Calculated properties

r²SCAN+rVV10 gives Ga3InN6Y2 (P31m, trigonal) (remark: doubtful) a hole eff. mass (directional harmonic avg.) of 4.000 m₀.

DFT-r2SCAN gives 1T-Se2Sn (P-3m1, trigonal) (+2% biaxial strain in the (0001) plane) a theoretical lowest direct band-gap energy E_dir of 0.701 eV. In experiments on unstrained Se2Sn (CdI2 type, P-3m1), the smallest direct gap is 1.62 eV (single crystal, 300 K, forbidden direct transitions, optical absorption edge).

PET-OMat-S (machine-learned potential) predicts that AlGa4P5 (Imm2, orthorhombic) (-3.6% biaxial strain in the (001) plane, other dimensions held) has an energy difference ΔE with respect to the unstrained lattice of 32.15 meV atom⁻¹ and an average of the two in-plane principal stresses (tension taken as positive) of -7.408 GPa.

DFT-PBEsol gives Al2LuO6Y (P4/mmm, tetragonal) an elastic constant C13 of 120.9 GPa, an elastic constant C33 of 414.3 GPa and an elastic constant C44 of 149.3 GPa.

DFT (LDA) gives D022 Ni3V (at 3 GPa) a theoretical Eg of 0.0 eV.

DFT-PBEsol predicts that O6RuTiV2 (R3, rhombohedral) (+0.5% biaxial strain in the (0001) plane) has an a of 4.906 Å, a lattice constant c of 14.33 Å, a D_calc of 5.785 g/cm3, a ⟨dNN⟩ of 1.956 Å, a shortest Ti nearest-neighbour distance of 1.928 Å and a longest Ti bond length in the first coordination shell of 2.063 Å.

PET-OMAD-S (machine-learned potential) gives HfMoN2 (P4/mmm) an atomic volume of 11 A^3/atom.

MACE-MPA-0 (machine-learned potential) predicts that CaCoNiAs2 (I-4m2) (+1% biaxial strain in the (110) plane) has an energy difference ΔE with respect to the unstrained lattice of 0.882 meV atom⁻¹ and an average of the two in-plane principal stresses (tension taken as positive) of 0.819 GPa.

DFT-PBEsol predicts that Ag2AlAsZn2 (P4mm, tetragonal) has a D(E) averaged from about 0.2 eV below to about 0.2 eV above EF of 0.260 states/eV per atom.

MACE-MPA-0 (machine-learned potential) predicts that K2CoNiF6 (P4/mmm) has a modulus of rigidity (Hill average) of 33.93 GPa, a Hill-averaged Young's modulus of 85.88 GPa, an elastic constant C11 of 108.1 GPa, an elastic constant C12 of 37.99 GPa, an elastic constant C13 of 37.53 GPa and an elastic constant C33 of 107.5 GPa.

DFT-PBEsol gives Ge3O8Si (R-3, rhombohedral) (+1.6% uniaxial strain along [1-100], other dimensions held) a ⟨dNN⟩ of 1.863 Å, a shortest Ge nearest-neighbour distance of 1.899 Å and a longest Ge bond length in the first coordination shell of 1.976 Å.

PBE0@PBE predicts that Os2Si3 (Pbcn) (+1.5% biaxial strain in the (001) plane) has a theoretical lowest direct band-gap energy E_dir of 2.499 eV. As measured, unstrained Os2Si3 (Ru2Si3 type, orthorhombic, Pbcn) has a band gap of 2.3 eV (300 K, direct).

MACE-MPA-0 (machine-learned potential) gives YAl3O6 (R3) an atomic volume of 10 A^3/atom.

DFT-PBEsol predicts that Al2GaNi2 (P3m1, trigonal) has an atomic volume of 14 A^3/atom.

DFT-PBE gives MnN2Sn (C2/m, monoclinic) an atomic volume of 12 A^3/atom.

BLYP gives PdPtSi (F-43m, cubic) (+3% biaxial strain in the (001) plane, other dimensions held) (remark: doubtful) an energy difference ΔE with respect to the unstrained lattice of 25.18 meV atom⁻¹.

GFN1-xTB (tight binding) gives Al2AsP (P-4m2, tetragonal) a modulus of rigidity (Hill average) of 33.45 GPa, a Hill-averaged Young's modulus of 86.40 GPa, an elastic constant C11 of 122.2 GPa, an elastic constant C12 of 31.47 GPa, an elastic constant C13 of 54.09 GPa and an elastic constant C33 of 97.70 GPa.

PBE+D3(BJ) gives SbVS4 (P-6m2) (no spin) an a of 3.353 Å, a lattice constant c of 11.63 Å, a D_calc of 4.415 g/cm3 and a ⟨dNN⟩ of 2.501 Å.

DFT (LDA) predicts that HgZnS2 (R3m) has a theoretical lowest direct band-gap energy E_dir of 0.291 eV.

HSE06@PBE gives cubic Ca3Cl3P (+1.2% shear strain between [110] and [001]) a theoretical lowest direct band-gap energy E_dir of 2.830 eV.

optB86b-vdW predicts that Mg5O7Sn2 (C2/m, monoclinic) (remark: doubtful: it includes the strain energy of another functional's geometry) has a formation enthalpy of -2.4 eV per atom.

MACE-MPA-0 (machine-learned potential) predicts that Ge5Si7 (Cm, monoclinic) has a min. optical phonon freq. at Γ (imag. as negative) of 78.44 1/cm.

CHGNet 0.3.0 (machine-learned potential) predicts that CaO6Ru2Sr (P4/mmm, tetragonal) (remark: without LO-TO splitting) has a highest phonon wavenumber at q = 0 (without LO–TO splitting) of 709 1/cm.

PET-OMat-S (machine-learned potential) predicts that antiperovskite CFe3Ga has an atomic volume of 10 A^3/atom.

DFT-PBEsol gives FeCo2NiAl8 (P4/mmm) (at 4 GPa) an a of 5.569 Å, a lattice constant c of 5.557 Å, a D_calc of 4.319 g/cm3, a ⟨dNN⟩ of 2.406 Å and a ⟨d⟩ from the Al site to its 4 NNs of 2.410 Å.

DFT-PBE gives ScBiO2Te (I4mm) an a of 3.868 Å, a lattice constant c of 12.49 Å, a D_calc of 7.346 g/cm3 and a ⟨dNN⟩ of 2.421 Å.

DFT-r2SCAN predicts that body-centered cubic Pb has a D(E) averaged from about 0.2 eV below to about 0.2 eV above EF of 0.564 states/eV per atom, an average Fermi velocity of 13.82 10⁵ m/s, an intraband plasma frequency ωp (isotropic average) of 9.782 eV and a direction-averaged ρλ of 7.539 10⁻¹⁶ Ω m². Measurements on Pb (Fm-3m) find a plasma energy of 7.36 eV (Drude fit by eye to infrared optical constants).

DFT-PBE predicts that O8Si3Ti (C2/m, monoclinic) (+0.75% biaxial strain in the (010) plane) has an a of 8.705 Å, a unit-cell parameter b of 5.531 Å, a lattice constant c of 4.376 Å, a D_calc of 4.101 g/cm3, a ⟨dNN⟩ of 1.797 Å and a shortest Ti nearest-neighbour distance of 1.919 Å.

rev-vdW-DF2 predicts that PtSe8Sn3 (P-3m1, trigonal) (-2% biaxial strain in the (0001) plane) has an a of 3.770 Å, a lattice constant c of 23.72 Å, a D_calc of 6.726 g/cm3, a ⟨dNN⟩ of 2.675 Å, a shortest Se nearest-neighbour distance of 2.534 Å and a longest Se bond length in the first coordination shell of 2.727 Å.

DFT-r2SCAN gives Cd3SSeTe (P3m1) (+1.5% biaxial strain in the (0001) plane) an energy difference ΔE with respect to the unstrained lattice of 2.943 meV atom⁻¹ and an average of the two in-plane principal stresses (tension taken as positive) of 1.200 GPa.

DFT-r2SCAN predicts that Co2NiPtSi4 (Pm, monoclinic) has an atomic volume of 13 A^3/atom.

PET-MAD-S 1.6 (machine-learned potential) predicts that Ag2Mg (Immm, orthorhombic) (-0.75% uniaxial strain along [001]) has a min. optical phonon freq. at Γ (imag. as negative) of 105.8 1/cm.